Calculated properties

Q: What does B1WC give for B5P2AsSb2 (space group #160)?
A: The calculated widest gap near the Fermi level is 1.187 eV and the calculated gap between filled and empty levels is 1.187 eV.

Q: What does HSE06 give for the (110) surface of Nb2MoCo intermetallic (space group #225) (6.6 Å slab)?
A: The magnetic moment is 0.35 μB per atom.

Task: estimate the r2SCAN result for Bi substituting for Cd in wurtzite-stannite Cu2CdGeS4 (space group Pmn21) (1 in 4).
Answer: net spin moment of the cell 1 μB and largest spin moment on one atom 0.295 μB

Task: estimate the r²SCAN+D3(BJ) result for an arsenic substitutional on selenium (AsSe) (site 2 of 3) in ordered InSe0.75S0.25 (space group #187) (1 in every 18 substituted).
Answer: lattice constant a 4.004 Å, lattice constant c 33.17 Å, mean distance from the doped site to its 3 nearest neighbours 2.572 Å and change in volume per atom -0.231 %

Q: What does r2SCAN give for the (001) surface of cobalt chromium selenide CoCr2Se4 (space group #12) (16.3 Å slab)?
A: The surface energy is 1.24 J/m².

Q: What does r2SCAN give for the (100) surface of tantalum niobium tungsten silicide TaNbWSi6 (space group #42) (4.6 Å slab)?
A: The work function is 4.31 eV.

Q: What does r2SCAN give for the (110) surface of rubidium rhodium cobalt sulfide Rb2RhCo2S4 (space group #69) (9.8 Å slab)?
A: The mean distance to the nearest neighbour is 2.438 Å, the distance between the film's outermost nuclei is 8.310 Å and the shortest distance between two atoms is 2.119 Å.

Q: What does HSE03 give for a (001) film of VPd (about 12 Å thick, with Ni for the outermost Pd)?
A: The work function is 5.03 eV.

Q: What does BEEF-vdW give for the (100) surface of LaCo2Ga5 intermetallic (space group #71) (9.9 Å slab)?
A: The density of states within about 0.2 eV of the Fermi level is 0.672 states/eV per atom.

Q: What does r²SCAN+D3(BJ) give for the (110) surface of MgTiZn2 intermetallic (space group #225) (11.1 Å slab)?
A: The density of states within about 0.2 eV of the Fermi level is 0.592 states/eV per atom.

Q: What does PBEsol give for CdInSbSe(11-20) (space group #160) (9.0 Å slab)?
A: The electron affinity is 4.00 eV.

Task: estimate the HISS result for H-phase Ti2AlN.
Answer: density of states within about 0.4 eV of the Fermi level 0.325 states/eV per atom

Task: estimate the r2SCAN result for ordered Ca3Ga0.5Al0.5(100) (space group #139) (5.2 Å slab).
Answer: surface energy 0.58 J/m²

Task: estimate the PBEsol result for iridium(III) fluoride (space group #167).
Answer: formation energy -1.25 eV per atom
Experimentally, it has a formation enthalpy of -1013 kJ/mol for Ir2F6 (0 K).

Q: What does GW (G₀W₀@r²SCAN) give for a neutral sulfur interstitial (S_i) in lead tin sulfide Pb4SnS5 (space group #12) (cell size N_atoms = 30)?
A: The calculated widest gap near the Fermi level is 0.895 eV and the calculated gap between filled and empty levels is 0.895 eV.
When undoped Pb0.8Sn0.2S (alloy, Pnma) is measured, the band gap is 1.22 eV (295 K, diffuse reflectance).

Task: estimate the r2SCAN result for ordered RbI0.25Cl1.75 (space group #38).
Answer: volume 38.0 Å³ per atom

Q: What does r2SCAN give for the strontium zinc phosphide Sr2ZnP2 (space group #72)?
A: The volume is 25.1 Å³ per atom.

Q: What does r2SCAN give for the (010) surface of yttrium iridium silicide Y2IrSi2 (space group #12) (6.3 Å slab)?
A: The work function is 3.78 eV.

Task: estimate the r2SCAN result for the tantalum vanadium nitride Ta16V2N9 (space group #8) (dopants far apart).
Answer: density of states within about 0.4 eV of the Fermi level 0.392 states/eV per atom and interaction energy of the pair (negative for attraction) -0.044 eV

Task: estimate the LDA result for a silicon substitutional on antimony (SiSb) in silver copper antimonide AgCuSb (space group #129) (1 in every 8 substituted) (remark: doubtful: it includes the strain energy of another functional's geometry).
Answer: substitution energy 0.34 eV

Q: What does LDA give for a gold substitutional on mercury (AuHg) (site 4 of 4) in Hg7STe6 (space group #119) (1 in every 14 substituted)?
A: The calculated gap between filled and empty levels is 0.000 eV.

Task: estimate the r2SCAN result for a (10-10) slab of calcium manganese gallium germanide Ca3MnGa3Ge2 (thickness ≈ 12 Å, indices referred to the ordered cell, Y substituted for the outermost Ca).
Answer: density of states within about 0.2 eV of the Fermi level 0.336 states/eV per atom, spin polarisation near the Fermi level -28.30 % and largest spin moment on one atom 3.863 μB

Q: What does r2SCAN give for the (10-11) surface of lithium barium arsenide Li4BaAs2 (space group #166) (11.4 Å slab)?
A: The calculated band gap is 1.40 eV.

Task: estimate the rev-vdW-DF2 result for a neutral titanium vacancy (VTi) (next to 2 Ag, 7 Cu and 3 Ti) in Ti3AgCu4 intermetallic (space group #25) (cell size N_atoms = 32).
Answer: density of states within about 0.4 eV of the Fermi level 0.860 states/eV per atom

Q: What does HSE06 give for the (10-10) surface of titanium copper silicide Ti3Cu4Si2 (space group #189) (10.5 Å slab)?
A: The work function is 3.57 eV.

Task: estimate the r2SCAN result for a nickel substitutional on copper (NiCu) in chalcopyrite copper aluminum selenide (space group #122) (1 in every 16 substituted).
Answer: substitution energy 0.62 eV

Task: estimate the HSE06 result for the francium telluride Fr2Te3 (space group #36).
Answer: lattice constant a 8.814 Å, lattice constant b 12.61 Å, lattice constant c 8.933 Å, density 5.547 g/cm³, mean distance to the nearest neighbour 3.232 Å and shortest distance between two atoms 2.764 Å

Q: What does PBEsol give for the (010) surface of sodium copper zirconium sulfide Na2Cu2ZrS4 (space group #12) (3.7 Å slab)?
A: The ionization energy is 5.01 eV.

Task: estimate the rev-vdW-DF2 result for La5Ru2Ga intermetallic (space group #69).
Answer: density of states within about 0.4 eV of the Fermi level 0.868 states/eV per atom

Task: estimate the PBEsol result for the barium vanadium ruthenium oxide BaVRuO6 (space group #149) (remark: not the ground state; without LO-TO splitting).
Answer: highest zone-center phonon 670 cm⁻¹

Q: What does PBEsol give for a (110) slab of TiV2 intermetallic (approximately 9 Å thick, with Sc on the outermost Ti sites)?
A: The density of states within about 0.2 eV of the Fermi level is 1.581 states/eV per atom.

Task: estimate the r²SCAN+D3(BJ) result for Ge substituting for Nb in ferroelectric LiNbO3 (space group R3c) (1 in 8).
Answer: substitution energy 6.77 eV